First-principles data

Crystal  Symmetry  System  Method  Remark  Result  measured
Sr$_{2}$BiI  R$\bar{3}$m  -  PBEsol  -  mean atomic volume 39.4 Å³/atom  -
CaF$_{2}$  Fm$\bar{3}$m  -  PBEsol  -  longitudinal wave speed c$_{L}$ in a polycrystal 6.626 km s⁻¹; S-wave velocity of the polycrystalline material 3.598 km s⁻¹; Debye temperature from elastic constants 505.0 K  longitudinal speed of sound = 6.674 km/s (fluorite, 295.5 K, Hill average of single-crystal constants, pulse ultrasonic), transverse speed of sound = 3.664 km/s (fluorite, 298 K, Hill average of single-crystal constants, pulse ultrasonic), Debye temperature = 474 K (representative value)
SrCa2F6  P-31m  -  vdW-DF3-opt2  -  CBM effective mass 0.57 mₑ  -
A15 Ta3Au  Pm-3n  +1% biaxial strain in the (001) plane  r²SCAN  -  electronic DOS in a window of about ±0.2 eV centered on the Fermi energy 1.382 states/eV per atom; strain energy per atom 4.771 meV/atom; average of the two in-plane principal stresses (tension taken as positive) 4.391 GPa  -
La$_{6}$Cu$_{3}$Ni  Amm2  -0.5% uniaxial strain along [010]  HSE12s+SOC  -  computed VBM–CBM gap 0.00 eV  -
zinc-blende CdTe  F$\bar{4}$3m  +3% uniaxial strain along [001]  PET-OMat-S (machine-learned potential)  -  mean atomic volume 36.6 Å³/atom  unstrained CdTe (F-43m): volume = 34.01 Å³/atom (diffraction)
Nb4N4S3O  P1  -  r²SCAN  -  mean atomic volume 13.7 Å³/atom  -
Al$_{2}$BAs$_{3}$  P3m1  -1% uniaxial strain along [0001]  HSE06  -  computed VBM–CBM gap 1.20 eV  -
Na2TaBiO6  R3  +1.6% biaxial strain in the (0001) plane, other dimensions held  PET-OMat-S (machine-learned potential)  -  strain energy per atom 5.694 meV/atom; average of the two in-plane principal stresses (tension taken as positive) 4.284 GPa  -
Na2ZrF6  P-62m  -  HSE03  -  computed VBM–CBM gap 8.71 eV  -
HgZn$_{3}$STe$_{3}$  R3m  on the lattice of HgCd3STe3  HISS  -  computed smallest valence-to-conduction band gap at the same k-point 0.667 eV  -
Ba$_{2}$LiO$_{3}$  Immm  -  PBEsol  -  electronic DOS in a window of about ±0.2 eV centered on the Fermi energy 1.401 states/eV per atom; arithmetic mean of the Voigt and Reuss shear moduli 16.67 GPa; VRH-averaged elastic modulus E 46.33 GPa; ν$_{VRH}$ 0.390; longitudinal wave speed c$_{L}$ in a polycrystal 4.104 km s⁻¹; S-wave velocity of the polycrystalline material 1.743 km s⁻¹  -
HfZrSe2Te2  Cm  +1.5% biaxial strain in the (100) plane  HSE06+D3(BJ)  doubtful: the gap is so narrow that the bands may be crossed or inverted  computed smallest valence-to-conduction band gap at the same k-point 0.137 eV  -
KCd$_{2}$InSe$_{2}$S$_{2}$  Fmm2  -  HISS  -  computed VBM–CBM gap 2.44 eV  -
WCuAl$_{4}$  P4/mmm  -  r²SCAN+SOC  -  electronic DOS in a window of about ±0.2 eV centered on the Fermi energy 0.420 states/eV per atom  -
Sr4P2ClBr  P2/m  -  r²SCAN+D3(BJ)-ATM  doubtful  CBM effective mass 0.45 mₑ  -
Rb$_{2}$MgCl$_{4}$  I4/mmm  -  rSCAN  -  computed VBM–CBM gap 5.59 eV  -
Ni3In  Pm-3m  -  PET-OMat-S (machine-learned potential)  without LO-TO splitting  highest Γ-point phonon frequency 246 cm-1  -
CsNaPdH$_{2}$  I4mm  +0.75% biaxial strain in the (001) plane  HSE06  -  computed smallest valence-to-conduction band gap at the same k-point 1.627 eV  -
VWTaRu  F$\bar{4}$3m  -  LDA  -  mean atomic volume 14.5 Å³/atom  -
GaB$_{2}$Sb$_{3}$  P3m1  -  PBEsol  without LO-TO splitting  highest Γ-point phonon frequency 574 cm-1  -
Ta2NbCN2  Pm  +1.5% shear strain between [100] and [010]  HSE06  -  computed VBM–CBM gap 0.00 eV  -
LaYCd2  Fm-3m  -  r²SCAN+SOC  -  electronic DOS in a window of about ±0.2 eV centered on the Fermi energy 1.169 states/eV per atom; mean magnitude of the group velocity on the Fermi surface 2.655 10⁵ m/s  -
CaMgAu$_{2}$Si  I$\bar{4}$m2  on the lattice of CaMgAu2Al  r²SCAN  -  electronic DOS in a window of about ±0.2 eV centered on the Fermi energy 0.503 states/eV per atom; Drude plasma energy ħω_p averaged over directions 5.306 eV; in-plane Drude plasma frequency 5.249 eV; intraband plasma energy for polarisation parallel to the c axis 5.419 eV; ρ × λ (directional average) 12.21 10⁻¹⁶ Ω m²; basal-plane ρλ 11.89 10⁻¹⁶ Ω m²  -